crystal, symmetry, system, theory, remark, result, lab value
As3 Nb4 P1(010) surface, "Cm, #8", 8.5 Å thick film, GGA-PBEsol, -, density of electronic states g(E) within roughly 0.2 eV on either side of the Fermi level 0.666 states/eV per atom, -
InGaAl2N4, Pm, "Ge substituting for Ga, 1 in 4", GGA-PBEsol, -, cell length a 5.273 Å; cell parameter along the b axis 3.220 Å; unit-cell edge length c 5.633 Å; mean dopant-site bond length (CN = 4) 1.887 Å; per-atom volume change ΔV/V0 0.725 %, -
Ir1 Nb1 Si1(001) surface, "Pnma, #62", 14.5 Å thick film, r2SCAN meta-GGA, -, mean nearest-neighbour distance 2.484 Å; slab thickness between the outermost nuclei 13.07 Å; smallest interatomic separation 2.359 Å, -
Ba1 Te1, -, "(110)-oriented film, approximately 10 Å thick, with Pb on the outermost Ba sites", DFT-LDA, -, electron affinity (EA) 4.79 eV, -
Ti2PtAu, P4/mmm, -, GGA-PBE, doubtful, average Fermi velocity 3.230 10⁵ m/s, -
S1 Se1 Sn1, "P2/m, #10", "2D sheet, thickness of 5 layers", PBE+D3(BJ), -, electron affinity (EA) 5.32 eV, -
ilmenite-type NaNbO3, "R-3, #148", -, SevenNet-0+D3(BJ) (machine-learned potential), -, V/N 13.0 Å³ per atom, volume 12.83 Å³/atom (diffraction)
CsPbBrCl2 perovskite, "P4/mmm, #123", -, r2SCAN meta-GGA, -, V/N 38.3 Å³ per atom, -
S5 Se1 Zn6, "P3m1, #156", "point defect P(S) (site 1 of 5), 20% P doping", WC, -, calculated energy separation between the highest filled and lowest empty states 0.000 eV, -
Al1 In1 N3 Sc1, "P3m1, #156", -, SevenNet-0 (machine-learned potential), -, V/N 11.1 Å³ per atom, -
CdSnO3, Pnma, "Cu substituting for Cd, 1 in 8", vdW-DF2, -, net spin magnetic moment per cell 1 μ_B; highest spin moment of any atom 0.557 μ_B, -
B4 Fe5 Ni3, "Pm, #6", -, r2SCAN meta-GGA, doubtful: it includes the strain energy of another functional's geometry, E_form -0.22 eV/atom, -
GaAlAsBi, R3m, -, GGA-PBE, -, density of electronic states g(E) within roughly 0.4 eV on either side of the Fermi level 0.065 states/eV per atom, -
Ge1 Ru2 Si1(110) surface, "P4/mmm, #123", 6.3 Å thick film, GGA-PBE, -, density of electronic states g(E) within roughly 0.2 eV on either side of the Fermi level 0.581 states/eV per atom, -
Al2 As3 Ga1(100) surface, "I-4m2, #119", 10.0 Å thick film, HSE06 hybrid DFT, -, valence band maximum below the vacuum level 5.65 eV, -
S2 Sn1 Ta1, "P63/mmc, #194", "neutral point defect Ta(i), 32-atom cell, chemical potentials of the pure elements", PW91, doubtful: it includes the strain energy of another functional's geometry, E_form 2.01 eV, -
As1 Ga4 In2 Sb5, "Pm, #6", -, r2SCAN+SOC, -, density of electronic states g(E) within roughly 0.4 eV on either side of the Fermi level 0.047 states/eV per atom, -
calcite (CaCO3), -, -, GGA-PBEsol, -, E_form -2.36 eV/atom, formation enthalpy -1207 kJ/mol (trigonal)
gamma-SnF2(001) surface, "P41212, #92", 10.3 Å thick film, GGA-PBEsol, -, mean nearest-neighbour distance 2.089 Å; slab thickness between the outermost nuclei 8.084 Å; smallest interatomic separation 2.062 Å, -
Al4 Co1 Ni1 Ru2, "Cmmm, #65", -, PET-OMat-S (machine-learned potential), -, E_form -0.65 eV/atom, -
Mo1 Se1 Te1, "R3m, #160", -, PBE+D3(BJ), -, reciprocal of the direction-averaged inverse hole effective mass 1.042 mₑ, -
HfZrZn2, P4mm, -, MACE-MPA-0 (machine-learned potential), -, V/N 18.6 Å³ per atom, -
Ag3 As1, "P63/mmc, #194", -, GGA-PBE, -, density of electronic states g(E) within roughly 0.2 eV on either side of the Fermi level 0.328 states/eV per atom, -
Ga2 In2 S3 Te1, "Cm, #8", "2D sheet, number of layers: 1", PET-OMAD-S+D3(BJ) (machine-learned potential), -, cleavage energy Ecl 0.40 J m-2, -
C5 Si3 Sn2, "P3m1, #156", "point defect P(C) (site 5 of 5), sublattice concentration 1/15", AM05, doubtful: it includes the strain energy of another functional's geometry, substitutional energy 0.64 eV, -
Ge8 S3 Se1 Sn4 Te8, "P3m1, #156", -, PET-MAD-S 1.6 (machine-learned potential), -, V/N 27.6 Å³ per atom, -
AgGaO2, P3m1, -, MACE-MPA-0 (machine-learned potential), without LO-TO splitting, highest Γ-point phonon frequency 713 cm-1, "AgGaO2 (3-layer polytype, R-3m): highest zone-centre phonon 674 cm⁻¹ (powder, Raman)"
L12 Ag3Mg(111) surface, -, 7.2 Å thick film, GGA-PBE, -, calculated band gap 0.00 eV, -
CdPSe3, R-3, "sheet, 2 layers", HSE06 hybrid DFT, -, electron affinity (EA) 4.05 eV, -
4H-Ge(10-10) surface, -, "10.4 Å slab, dangling bonds saturated with H", r2SCAN meta-GGA, -, valence band maximum below the vacuum level 4.47 eV, -
ZrCl3, P63/mcm, "V substituting for Zr, 1 in 6", PBE+D3(BJ), -, cell length a 6.277 Å; unit-cell edge length c 5.987 Å; mean dopant-site bond length (CN = 6) 2.456 Å; per-atom volume change ΔV/V0 -1.118 %, -
vacancy-ordered double perovskite Cs2TeCl6, -, -, GGA-PBE, -, E_form -1.36 eV/atom, -